{"formula": "orthorhombic CdHgSe3Zn", "sg": "Imm2, No. 44", "xc": "Stillinger-Weber (force field)", "atomic volume [Å³ per atom]": 26.1}
{"formula": "cubic AlMoTaW", "sg": "F-43m, No. 216", "xc": "PBE", "remark": "without LO-TO splitting", "ω_max(Γ) [cm-1]": 309}
{"formula": "trigonal AlGaN2", "sg": "P3m1, No. 156", "xc": "PBEsol", "calculated Eg [eV]": 2.98}
{"formula": "orthorhombic Mo3Te8W", "sg": "Pmm2, No. 25", "case": "+0.8% equibiaxial strain in (010)", "xc": "r2SCAN+rVV10", "hole effective mass (harmonic mean over directions) [m_0]": 1.278}
{"formula": "cubic NiSiV", "sg": "F-43m, No. 216", "xc": "PBEsol", "atomic volume [Å³ per atom]": 13.3}
{"formula": "ZrBr2 (zirconium(II) bromide)", "case": "2D sheet, lattice fixed to that of ZrI2", "xc": "HSE06@PBE", "ionization potential [eV]": 4.33}
{"formula": "monoclinic CoGeNiSi", "sg": "Pm, No. 6", "case": "shear strain of +2.25% between the [001] and [010] directions", "xc": "PBEsol", "calculated Eg [eV]": 0.00}
{"formula": "BaZrAl4Ge4", "sg": "P2/m", "case": "-1.5% biaxial strain in the (001) plane", "xc": "PBE", "distance from Ba to its farthest first-shell neighbor [Å]": 3.695, "strain component in the direction normal to (001) [%]": 1.915}
{"formula": "orthorhombic CuNi", "sg": "Cmmm, No. 65", "xc": "PBEsol", "average electron speed at the Fermi level [10⁵ m/s]": 3.339, "relative energy vs. the P4/mmm polymorph [meV per atom]": 17.84}
{"formula": "trigonal lithium metaniobate", "experiment": "volume = 10.61 Å³/atom (293 K, diffraction)", "xc": "PBEsol", "atomic volume [Å³ per atom]": 10.5}
{"formula": "tetragonal Ca2O6SnTi", "sg": "P4/mmm, No. 123", "xc": "GLLB-SC", "remark": "doubtful", "conduction-band effective mass [m_0]": 0.85}
{"formula": "scheelite-type silver pertechnetate", "case": "at 3 GPa", "experiment": "AgTcO4 (I41/a) at ambient pressure: volume = 13.84 Å³/atom (100 K, diffraction)", "xc": "PBE", "atomic volume [Å³ per atom]": 13.6}